[hybrid DFT (HSE06)] Ga2AsBi in I-42d, tetragonal, (1 1 0) facet, 10.6 Å film: computed smallest direct gap = 0.982 eV
[HISS+SOC] Rb2SbF5 in Cmcm, orthorhombic: computed smallest direct gap = 6.775 eV
[hybrid DFT (HSE06)] Be3N2 in P63/mmc, (10-10) surface, 7.4 Å film: computed smallest direct gap = 4.018 eV [experiment: Be3N2 (Ia-3): band gap = 3.8 eV (film, ellipsometry)]
[HSEsol+SOC] AgSbS2 in Pnma, orthorhombic: computed smallest direct gap = 1.866 eV [experiment: AgSbS2 (miargyrite, monoclinic, Cc): band gap = 1.72 eV (powder, diffuse reflectance spectroscopy)]
[hybrid DFT (HSE06)] ZnCu2SiSSe3 in Cm, monoclinic, (0 1 0) facet, 15.4 Å film: computed smallest direct gap = 2.114 eV
[hybrid DFT (HSE06)] CaLa2ZrO6 in P21/c: computed smallest direct gap = 6.195 eV
[HISS] SrAs in Immm, orthorhombic, (1 0 0) facet, 13.7 Å film: computed smallest direct gap = 1.060 eV
[hybrid DFT (HSE06)] ordered Cd0.5Zn0.5S, slab cut parallel to the (110) plane, about 10 Å thick ({21-30} on the underlying hexagonal axes), with Te for the outermost S: computed smallest direct gap = 2.282 eV
[hybrid DFT (HSE06)] Cd2Tl3I7 in Pbam, orthorhombic: computed smallest direct gap = 2.594 eV
[hybrid DFT (HSE06)] YLuS3 in Cmcm, (110) surface, 10.7 Å film: computed smallest direct gap = 2.202 eV
[hybrid DFT (HSE06)] Pb2AcNaS4 in I4/mmm, tetragonal, (1 0 0) facet, 11.8 Å film: computed smallest direct gap = 2.321 eV
[WC] α-Rb2Te in Pnma, orthorhombic, (0 0 1) facet, 10.9 Å film: computed smallest direct gap = 1.926 eV
[vdW-DF3-opt2] Zn2HgTe3 in Imm2, orthorhombic, (0 1 0) facet, 13.2 Å film: computed smallest direct gap = 0.826 eV
[HSE12s] AlAgMg2S4 in I-42m, tetragonal, (1 0 0) facet, 8.5 Å film: computed smallest direct gap = 2.636 eV
[hybrid DFT (HSE06)] ordered MoSe0.5Te1.5 in P2/m, monoclinic, nanosheet, 2 layers: computed smallest direct gap = 1.469 eV, hole mass (harmonic mean over directions) = 0.583 m_e
[hybrid DFT (HSE06)] CuAgBa2 in P2_1/m, monoclinic, (0 1 0) facet, 4.6 Å film (remark: doubtful): computed smallest direct gap = 0.386 eV
[DFT-LDA] Si4C3Ge in Pmn2_1, orthorhombic, (1 0 0) facet, 8.0 Å film: computed smallest direct gap = 0.530 eV
[HISS+SOC] TlNa4I5 in Immm, orthorhombic, (0 1 0) facet, 9.9 Å film: computed smallest direct gap = 3.788 eV
[hybrid DFT (HSE06)] BiYO4 in P2/c, monoclinic, (0 0 1) facet, 5.4 Å film: computed smallest direct gap = 3.285 eV
[HISS] Cd2KF5 in Immm, orthorhombic, (1 0 0) facet, 3.5 Å film: computed smallest direct gap = 6.527 eV
[HISS] ordered In0.875Ga0.125Se0.625S0.375 in Pm, monoclinic, nanosheet, 1 layer: computed smallest direct gap = 2.842 eV, hole mass (harmonic mean over directions) = 4.476 m_e
[vdW-DF-cx] LiYF4 in I41/a, (001) surface, 5.3 Å film: computed smallest direct gap = 7.212 eV [experiment: bulk LiYF4 (scheelite, I41/a): band gap = 10.3 eV (single crystal)]
[vdW-DF-cx] Zn2NBr in Pna2_1, orthorhombic, (1 0 0) facet, 12.4 Å film: computed smallest direct gap = 1.675 eV [experiment: bulk Zn2NBr (Pna21): band gap = 3.28 eV]
[hybrid DFT (HSE06)] Mg2Si in Fm-3m, (311) surface, 22.9 Å film: computed smallest direct gap = 0.457 eV [experiment: bulk Mg2Si (Fm-3m): smallest direct gap = 2.17 eV (roughly, at 77 K, by reflectivity)]